{"formula": "BaTiS3", "sg": "R-3c", "xc": "HSE06", "ρ [g/cm^3]": 4.235, "average nearest-neighbour interatomic distance [Å]": 2.560, "unit-cell parameter a [Å]": 6.816, "c lattice constant [Å]": 16.45, "mean distance between the titanium site and the 6 closest atoms [Å]": 2.411}
{"formula": "ordered SnS0.25Te0.75", "sg": "C2/m", "xc": "r2SCAN", "ρ [g/cm^3]": 6.118, "average nearest-neighbour interatomic distance [Å]": 3.044, "unit-cell parameter a [Å]": 14.62, "unit-cell parameter b [Å]": 4.414, "c lattice constant [Å]": 7.590, "conventional unit cell angle β [degrees]": 99.65}
{"formula": "Ag2Cu3Ge", "sg": "R-3m", "xc": "r2SCAN", "ρ [g/cm^3]": 9.404, "average nearest-neighbour interatomic distance [Å]": 2.568, "unit-cell parameter a [Å]": 5.006, "c lattice constant [Å]": 11.69, "mean distance between the silver site and the 16 closest atoms [Å]": 2.922}
{"formula": "Co2ZnSn", "sg": "Fm-3m", "case": "(110) plane strained biaxially by +2.4%", "xc": "r2SCAN", "ρ [g/cm^3]": 9.214, "average nearest-neighbour interatomic distance [Å]": 2.565, "shortest center-to-vertex distance in the Co coordination polyhedron [Å]": 2.559, "first-shell Co bond distance (max.) [Å]": 2.652, "ε⊥ (normal to the (110) plane) [%]": -1.698}
{"formula": "Fe2Co3Ni", "sg": "C2/m", "xc": "PBEsol", "ρ [g/cm^3]": 8.979, "average nearest-neighbour interatomic distance [Å]": 2.440, "unit-cell parameter a [Å]": 7.728, "unit-cell parameter b [Å]": 3.525, "c lattice constant [Å]": 4.915, "conventional unit cell angle β [degrees]": 106.5}
{"formula": "MgZn2CdTe2Se2", "sg": "Pm", "xc": "HSE06", "ρ [g/cm^3]": 4.971, "average nearest-neighbour interatomic distance [Å]": 2.578, "unit-cell parameter a [Å]": 7.498, "unit-cell parameter b [Å]": 4.303, "c lattice constant [Å]": 7.501, "conventional unit cell angle β [degrees]": 110.0}
{"formula": "BaZnGaSn2", "sg": "I-4m2", "xc": "PBEsol", "ρ [g/cm^3]": 6.497, "average nearest-neighbour interatomic distance [Å]": 2.939, "unit-cell parameter a [Å]": 4.937, "c lattice constant [Å]": 10.69, "mean distance between the zinc site and the 4 closest atoms [Å]": 2.764}
{"formula": "PdIn6", "sg": "P4/mmm", "xc": "r2SCAN", "ρ [g/cm^3]": 7.710, "average nearest-neighbour interatomic distance [Å]": 2.913, "unit-cell parameter a [Å]": 4.533, "c lattice constant [Å]": 8.337, "mean distance between the palladium site and the 8 closest atoms [Å]": 2.796}
{"formula": "YLuTi2N2O4", "sg": "C2", "xc": "r2SCAN", "ρ [g/cm^3]": 6.600, "average nearest-neighbour interatomic distance [Å]": 2.008, "unit-cell parameter a [Å]": 9.408, "unit-cell parameter b [Å]": 5.424, "c lattice constant [Å]": 5.476, "conventional unit cell angle β [degrees]": 125.6}
{"formula": "IrSnS", "sg": "P21/c", "xc": "r2SCAN", "ρ [g/cm^3]": 10.06, "average nearest-neighbour interatomic distance [Å]": 2.439, "unit-cell parameter a [Å]": 6.259, "unit-cell parameter b [Å]": 6.200, "c lattice constant [Å]": 6.274, "conventional unit cell angle β [degrees]": 111.5}
{"formula": "Fe7Pd", "sg": "Im-3m", "xc": "r2SCAN", "ρ [g/cm^3]": 8.406, "average nearest-neighbour interatomic distance [Å]": 2.517, "unit-cell parameter a [Å]": 5.814, "mean distance between the palladium site and the 8 closest atoms [Å]": 2.517}
{"formula": "Y2ZnGe3", "sg": "P-6m2", "xc": "r2SCAN", "ρ [g/cm^3]": 6.215, "average nearest-neighbour interatomic distance [Å]": 2.665, "unit-cell parameter a [Å]": 4.224, "c lattice constant [Å]": 7.973, "mean distance between the germanium site and the 3 closest atoms [Å]": 2.439}
{"formula": "Zr3BN", "sg": "R-3", "xc": "r2SCAN", "ρ [g/cm^3]": 6.297, "average nearest-neighbour interatomic distance [Å]": 2.301, "unit-cell parameter a [Å]": 5.791, "c lattice constant [Å]": 16.26, "mean distance between the boron site and the 6 closest atoms [Å]": 2.394}
{"formula": "Sr2LaTaO6", "sg": "C2/m", "xc": "HSE06", "ρ [g/cm^3]": 6.480, "average nearest-neighbour interatomic distance [Å]": 2.138, "unit-cell parameter a [Å]": 10.20, "unit-cell parameter b [Å]": 5.977, "c lattice constant [Å]": 6.001, "conventional unit cell angle β [degrees]": 124.1}
{"formula": "Ba3SnO", "sg": "Imma", "xc": "r2SCAN", "ρ [g/cm^3]": 5.546, "average nearest-neighbour interatomic distance [Å]": 2.926, "unit-cell parameter a [Å]": 7.731, "unit-cell parameter b [Å]": 10.94, "c lattice constant [Å]": 7.745, "mean distance between the tin site and the 5 closest atoms [Å]": 3.745, "lab value": "a = 7.676, b = 10.856, c = 7.676 Å (single crystal, 100 K, single-crystal XRD, on the paper's own axes)"}
{"formula": "TiZrSnC", "sg": "P-6m2", "xc": "r2SCAN", "ρ [g/cm^3]": 6.798, "average nearest-neighbour interatomic distance [Å]": 2.415, "unit-cell parameter a [Å]": 3.273, "c lattice constant [Å]": 14.21, "mean distance between the titanium site and the 3 closest atoms [Å]": 2.165}
{"formula": "cubic BaF2", "sg": "Fm-3m", "case": "+1.6% biaxial strain in the (110) plane", "xc": "r2SCAN", "ρ [g/cm^3]": 4.834, "average nearest-neighbour interatomic distance [Å]": 2.679, "shortest center-to-vertex distance in the Ba coordination polyhedron [Å]": 2.679, "first-shell Ba bond distance (max.) [Å]": 2.711, "ε⊥ (normal to the (110) plane) [%]": -1.451, "lab value": "unstrained BaF2 (Fm-3m): density = 4.89 g/cm³ (printed as specific gravity)"}
{"formula": "ZnAl2SnO6", "sg": "P-3m1", "xc": "r2SCAN+D3(BJ)", "ρ [g/cm^3]": 5.002, "average nearest-neighbour interatomic distance [Å]": 1.878, "unit-cell parameter a [Å]": 3.084, "mean distance between the zinc site and the 6 closest atoms [Å]": 2.101}
{"formula": "InGaAlBN4", "sg": "I-4", "xc": "PBEsol", "ρ [g/cm^3]": 5.566, "average nearest-neighbour interatomic distance [Å]": 1.764, "unit-cell parameter a [Å]": 4.366, "c lattice constant [Å]": 8.713, "mean shortest distance from N to any other atom [Å]": 1.624}
{"formula": "CsK3Ag2As2", "sg": "Pm", "xc": "r2SCAN", "ρ [g/cm^3]": 4.026, "average nearest-neighbour interatomic distance [Å]": 3.010, "unit-cell parameter a [Å]": 6.346, "unit-cell parameter b [Å]": 6.106, "c lattice constant [Å]": 6.774, "conventional unit cell angle β [degrees]": 104.6}
{"formula": "TlBiSTe", "sg": "R3m", "xc": "HSE06", "ρ [g/cm^3]": 7.562, "average nearest-neighbour interatomic distance [Å]": 3.006, "unit-cell parameter a [Å]": 4.310, "c lattice constant [Å]": 23.46, "mean distance between the thallium site and the 6 closest atoms [Å]": 3.362}
{"formula": "NbAsP", "sg": "P4/nmm", "xc": "PBEsol", "ρ [g/cm^3]": 6.961, "average nearest-neighbour interatomic distance [Å]": 2.591, "unit-cell parameter a [Å]": 3.515, "c lattice constant [Å]": 7.675, "mean distance between the niobium site and the 9 closest atoms [Å]": 2.664}
{"formula": "Cd5MgS4Se2", "sg": "Pmm2", "xc": "r2SCAN", "ρ [g/cm^3]": 4.638, "average nearest-neighbour interatomic distance [Å]": 2.537, "unit-cell parameter a [Å]": 4.193, "unit-cell parameter b [Å]": 12.59, "c lattice constant [Å]": 5.918, "mean distance between the magnesium site and the 4 closest atoms [Å]": 2.516}
{"formula": "Zr2PdCu2", "sg": "I4/mmm", "xc": "PBEsol", "ρ [g/cm^3]": 8.613, "average nearest-neighbour interatomic distance [Å]": 2.682, "unit-cell parameter a [Å]": 3.102, "c lattice constant [Å]": 16.67, "mean distance between the zirconium site and the 14 closest atoms [Å]": 2.979}